Simulation summary

ordered Sr0.75Ca0.25B2O4 (P-1)
functional: HSE06
calculated minimum vertical gap between the valence and conduction bands: 7.48 eV

bismuth pyrotitanate (I-42d), gap: HSE06, wavelength: 589, thickness: 500
functional: HSE06 (with r2SCAN's spin-orbit coupling added)
calculated band gap in the presence of spin-orbit coupling: 3.58 eV
calculated offset of the smallest direct gap above the band gap in the presence of spin-orbit interaction: 0.02 eV
expt.: Bi2Ti2O7 (pyrochlore, Fd-3m): band gap 2.8 eV (approximate)

TlGdTi2O6 (Cmc21)
functional: r2SCAN, with HSE06's ε∞
low-frequency dielectric constant: 26.8

Sc4Mg9N3 (R-3m)
functional: r2SCAN
formation energy per atom: -0.82 eV atom⁻¹

Mg13Se7S6 (R-3)
functional: r2SCAN
calculated Eg: 2.87 eV

KPbBi(102) (Pnma)
functional: r2SCAN+rVV10
remark: may be polar
surface energy γ: 0.33 J m⁻²

Cs2Au (Pbcn)
functional: r2SCAN
calculated Eg: 0.00 eV

silver selenide(310) (I4132)
functional: r2SCAN
remark: perhaps lowered by a distortion
surface energy γ: 0.37 J m⁻²

ThPt15In2Sn2 (R-3m)
functional: r2SCAN
bulk modulus: 211 GPa

PbTi3O7 (P21/m)
functional: r2SCANh
magnetic moment per atom: 0.00 μB per atom

3R-WSe2 (R3m), carriers: electrons
functional: PBEsol, with HSE06's band energies
absolute value of the Seebeck coefficient S at n = 10¹⁸ cm⁻³ (n-type, same model): 430 uV/K
DOS effective mass m*d of electrons with HSE06 band energies: 1.08 m_e

Ca3Ta4O12F2 (R-3m)
functional: HSE06
calculated minimum vertical gap between the valence and conduction bands: 5.37 eV
calculated band gap in the presence of spin-orbit coupling: 5.01 eV

Ta2SiTe4 (P-1)
functional: r2SCAN+rVV10
cell volume per atom: 25.8 Å³ per atom

SrCu2SiTe4 (I-42m)
functional: HSE06+D3
calculated Eg: 0.30 eV

titanium tritelluride (P21/m)
functional: Eliashberg theory (on r2SCAN's linear response, with PBEsol's spin-orbit correction)
λ × mean-squared phonon energy from r2SCAN (SOC correction included, if any): 114 meV²
α²F-weighted log-average phonon energy from r2SCAN, including any correction for SOC: 8.9 meV

LiLa2O3 (Immm)
functional: r2SCAN
formation energy per atom: -3.05 eV atom⁻¹

TiNbV3Mo (R3m), spin-orbit: if heavy
functional: anisotropic Eliashberg theory in r2SCAN
Tc (anisotropic Eliashberg, r2SCAN, any SOC correction included): 7.0 K

barium orthophosphate (R-3m)
functional: r2SCAN
formation energy per atom: -3.15 eV atom⁻¹
expt.: formation enthalpy -998 kcal/mol (298 K)

Po5Te4I (I4/mmm)
functional: r2SCAN+rVV10
degree of current spin polarization (negative when minority-spin dominated): 0.00 %
root-mean-square Fermi speed ⟨v_F²⟩^(1/2): 14.86 10⁵ m/s
ρλ product: 10.8 10⁻¹⁶ Ω m²
resistivity times electron mean free path along the axis where the product is smallest: 7.2 10⁻¹⁶ Ω m²
plasma frequency along the a axis: 10.10 eV
b-axis plasma frequency: 10.10 eV

Cs2RbAg2GaS4 (P21/c)
functional: r2SCAN+rVV10
energy above the convex hull of competing phases: 32 meV atom⁻¹

defect chalcopyrite zinc gallium selenide
functional: r2SCAN+rVV10
cell volume per atom: 23.7 Å³ per atom

cupric oxide (Pm-3m)
functional: r2SCAN+U
cell volume per atom: 9.9 Å³ per atom
expt.: CuO (C2/c): volume 10.13 Å³/atom (diffraction)

HgSb2 (Pna21), (010) surface
functional: r2SCAN
surface energy γ: 0.25 J m⁻²

Zr7B2N6(10-13) (P-3m1)
functional: r2SCAN
surface energy γ: 2.06 J m⁻²

AuIrS2 (R-3m), temperature: 300
functional: HSE06
BTE-calculated κ_latt in the direction of easiest heat flow at room temperature (DFT-HSE06): 55.14 W/mK
mean phonon thermal conductivity κph at room temperature for isotopically pure material (Boltzmann transport, HSE06): 54.74 W/mK
HSE06-BTE ratio of four-phonon to total scattering for heat-conducting modes at room temperature: 13.0 %
phonon mean free path at which the normalized cumulative κL reaches 0.5 (BTE with HSE06, T = 300 K): 199.8 nm
aa component of the lattice thermal conductivity tensor at room temperature (phonon Boltzmann equation, DFT-HSE06): 55.14 W/mK
κph,b (300 K, HSE06 BTE): 55.14 W/mK

SmNiBC (P4/nmm)
functional: r2SCAN
bulk modulus: 162 GPa

Sn5PoTe4 (R3m)
functional: r2SCAN+rVV10
density ρ: 6.74 g cm⁻³
energy above the convex hull of competing phases: 0 meV atom⁻¹
cohesive energy per atom: 3.23 eV atom⁻¹

Ta2V4O9 (P321)
functional: r2SCAN+U with independent particles and r2SCAN+U's gap
polarization anisotropy of the absorption onset: 0.00 eV
IPA optical dielectric constant: 7.23
α(589 nm): 31.75 per μm
theoretical maximum solar cell efficiency for a film 50 nm thick: 22.6 %

MnCo3 (Cmmm), (001) surface
functional: r2SCAN
surface energy γ: 2.59 J m⁻²

SbPo2Te2 (R-3m)
functional: rev-vdW-DF2
magnetic moment per atom: 0.00 μB per atom

ScSb3Te6 (R-3m)
functional: HSE06+D3
cell volume per atom: 29.9 Å³ per atom

Zn4NiS5 (C2)
functional: HSE06
calculated minimum vertical gap between the valence and conduction bands: 2.43 eV